LDA run on zinc-blende CdTe (F-43m), -0.8% uniaxial strain along [110] finished: theoretical energy gap = 0.55 eV; vs experiment: unstrained CdTe (F-43m): band gap = 1.44 eV
HSE run on rhombohedral ordered ZnS0.25Se0.25Te0.5 (R3m) finished: theoretical energy gap = 1.34 eV
HSE06+D3 run on orthorhombic SiH3I (Pmn21), at 3 GPa finished: theoretical energy gap = 3.68 eV
optB86b-vdW run on AlInTe2 (I222) finished: theoretical energy gap = 0.00 eV